Calculated properties

| Crystal | Space group | Case | Functional | Cell volume per atom [Å^3/atom] | expt. |
|---|---|---|---|---|---|
| Hg4SSeTe2 | P3m1, trigonal | - | GGA-PBE | 33.2 | - |
| SnZnO2 | P4/nmm, tetragonal | - | rev-vdW-DF2 | 17.1 | - |
| CdHg4ZnS6 | Cm, monoclinic | - | GGA-PBEsol | 24.1 | - |
| NaCl-type SnSe | - | - | PET-MAD-S 1.6 (machine-learned potential) | 27.4 | volume = 27.27 Å³/atom (diffraction) |
| Sn2SSe | Amm2, orthorhombic | -1.5% (001) biaxial strain | rev-vdW-DF2 | 24.9 | - |
| Cu4Co3Ni | P4/mmm, tetragonal | - | EAM (force field) | 11.4 | - |
| Fe5Ni | C2/m, monoclinic | uniaxial [010] strain of +1.2% | GGA-PBEsol | 11.1 | - |
| Zr3HfO8 | P-4m2, tetragonal | - | MACE-MPA-0 (machine-learned potential) | 11.6 | - |
| WSTe | R3m, rhombohedral | - | DFT-LDA | 20.4 | - |
| K6Si2O7 | P21/c | - | CHGNet 0.3.0+D3(BJ) (machine-learned potential) | 17.0 | volume = 17.05 Å³/atom (diffraction) |
| NaBr2Cl | P4/mmm, tetragonal | - | PET-MAD-S 1.6 (machine-learned potential) | 32.7 | - |
| InNbC2 | P6_3mc, hexagonal | +2.4% (11-20) biaxial strain | GGA-PBEsol | 15.7 | - |